Simulation summary

At the DFT-LDA level, BaRhRuSn₂ [P4/nmm, no. 129] (remark: doubtful: the k-mesh, or the interpolation on it, may be too coarse) shows a density of states within about 0.2 eV of the Fermi level of 0.745 states/eV per atom. According to DFT (PBEsol), RuFeCo₄ [Pmmm, no. 47] (same cell size and shape as RuFeIr₄) has a density of states within about 0.2 eV of the Fermi level of 1.517 states/eV per atom, a spin polarisation near the Fermi level of -44.28 %, a largest spin moment on one atom of 2.834 μB and an orbital moment of the most magnetic element of 0.081 μB. At the hybrid DFT (HSE06) level, ZrPdAuPb [F4̄3m, no. 216] shows a density of states within about 0.2 eV of the Fermi level of 0.302 states/eV per atom and a mean Fermi velocity of 8.807 10⁵ m/s. According to DFT (r2SCAN), Ti₃Ni₄ [I4/mmm, no. 139] (same cell size and shape as Ti₃Pd₄) has a density of states within about 0.2 eV of the Fermi level of 0.875 states/eV per atom, a shear modulus (Hill average) of 34.35 GPa, a Young's modulus (Hill average) of 59.62 GPa, an elastic constant C11 of 78.68 GPa, an elastic constant C12 of 28.48 GPa and an elastic constant C13 of -13.04 GPa. At the DFT-LDA level, HfWZr2Si4 [Pmm2] shows a density of states within about 0.2 eV of the Fermi level of 0.518 states/eV per atom. According to DFT (PBEsol), V₃WCN₂ [Imm2, no. 44] (-2.4% (010) biaxial strain) has a density of states within about 0.2 eV of the Fermi level of 0.551 states/eV per atom, an energy relative to the unstrained cell of 30.47 meV/atom and a mean in-plane stress, positive in tension of -21.84 GPa. According to DFT-LDA, Ti3Pd2PtGe2Si [Amm2] (+2% uniaxial strain along [001]) has a density of states within about 0.2 eV of the Fermi level of 0.536 states/eV per atom. According to DFT (PBEsol), Au₂InGa₄ [C2/m, no. 12] has a density of states within about 0.2 eV of the Fermi level of 0.332 states/eV per atom. According to BEEF-vdW, RuCo2Ir2ZnGa2 [P4mm] has a density of states within about 0.2 eV of the Fermi level of 0.424 states/eV per atom, a spin polarisation near the Fermi level of 22.70 % and a largest spin moment on one atom of 1.615 μB. At the DFT (r2SCAN) level, LuFeC₂ [P4/nmm, no. 129] shows a density of states within about 0.2 eV of the Fermi level of 0.417 states/eV per atom, a spin polarisation near the Fermi level of -24.72 % and a largest spin moment on one atom of 2.200 μB. At the DFT-LDA level, TiPdAu [I4mm] (-1% uniaxial strain along [110]) shows a density of states within about 0.2 eV of the Fermi level of 0.539 states/eV per atom, a mean Fermi velocity of 3.567 10⁵ m/s, an energy relative to the unstrained cell of 1.409 meV/atom and a uniaxial stress, positive in tension of -2.871 GPa. According to r²SCAN+rVV10, Zr₂BiAs [R3̄m, no. 166] has a density of states within about 0.2 eV of the Fermi level of 0.436 states/eV per atom and a mean Fermi velocity of 3.946 10⁵ m/s. According to MS-PBEl, RhCo5Ni4 [P3m1] (-1.5% biaxial strain in the (0001) plane) has a density of states within about 0.2 eV of the Fermi level of 0.767 states/eV per atom, a spin polarisation near the Fermi level of -55.04 % and a largest spin moment on one atom of 1.930 μB. At the WC level, Mg2Sc2Li [I4/mmm] (+2% biaxial strain in the (100) plane) shows a density of states within about 0.2 eV of the Fermi level of 1.084 states/eV per atom. Experimentally, Co0.75Mn0.25 (alloy, Fm-3m) has an ordered moment of 0.6 μB (for Co, average moment). At the vdW-DF2 level, MnCo3 [P4/mmm] shows a density of states within about 0.2 eV of the Fermi level of 1.309 states/eV per atom, a spin polarisation near the Fermi level of -21.11 % and a largest spin moment on one atom of 2.918 μB. At the DFT-LDA level, MoRuIrO₆ [P3m1, no. 156] (-3.6% (0001) biaxial strain) shows a density of states within about 0.2 eV of the Fermi level of 0.433 states/eV per atom, a spin polarisation near the Fermi level of 4.64 % and a largest spin moment on one atom of 1.216 μB. At the rMS-RPBEl level, TaNi4Al5 [P4/mmm] (+0.5% biaxial strain in the (001) plane) shows a density of states within about 0.2 eV of the Fermi level of 0.406 states/eV per atom, an energy relative to the unstrained cell of 0.245 meV/atom and a mean in-plane stress, positive in tension of 1.018 GPa. At the LDA (VWN) level, Ti₃Pb [I4/mmm, no. 139] shows a density of states within about 0.2 eV of the Fermi level of 1.310 states/eV per atom and a mean Fermi velocity of 2.220 10⁵ m/s. According to MS2, TaAu3 [Pm-3m] has a density of states within about 0.2 eV of the Fermi level of 1.688 states/eV per atom and a mean Fermi velocity of 2.048 10⁵ m/s. At the PBEsol+SOC level, Mn₂Ga₃ [P3̄m1, no. 164] (-2.4% (0001) biaxial strain) shows a density of states within about 0.2 eV of the Fermi level of 0.624 states/eV per atom, a largest spin moment on one atom of 1.613 μB and a largest orbital moment on one atom, in size of 0.021 μB. At the r²SCAN+rVV10 level, CaScSb2 [I4/mmm] (+3.6% biaxial strain in the (001) plane) shows a density of states within about 0.2 eV of the Fermi level of 0.664 states/eV per atom, an energy relative to the unstrained cell of 19.14 meV/atom and a mean in-plane stress, positive in tension of 2.820 GPa. At the SCAN level, VMoMnGe [F-43m] (remark: not the ground state; doubtful) shows a density of states within about 0.2 eV of the Fermi level of 0.545 states/eV per atom, a mean Fermi velocity of 2.730 10⁵ m/s, a spin polarisation near the Fermi level of -94.25 % and a largest spin moment on one atom of 2.555 μB. At the AM05 level, Hf₃NbC₃N [Amm2, no. 38] shows a density of states within about 0.2 eV of the Fermi level of 0.272 states/eV per atom. At the r²SCAN+rVV10 level, Sc₅MnPd₄ [P4/mmm, no. 123] shows a density of states within about 0.2 eV of the Fermi level of 0.759 states/eV per atom, a spin polarisation near the Fermi level of -19.61 % and a largest spin moment on one atom of 3.823 μB.